With optB88-vdW, we obtain for MnFeP2S6 in C2, monoclinic (under uniaxial strain of +2.25% in the [010] direction) a calculated energy band gap of 0.00 eV.

With HSE06@PBE, we obtain for ordered Sn0.125Si0.875C in P3m1, trigonal (+1.6% biaxial (0001) strain at constant perpendicular cell length) a calculated energy band gap of 1.97 eV.

With HSE06@PBE, we obtain for rock-salt LiCl in Fm-3m a calculated energy band gap of 7.76 eV. As measured, it has a band gap of 9.4 eV.

Calculations on InAl5N6 in P3m1, trigonal with DFT-PBEsol yield a calculated energy band gap of 1.43 eV.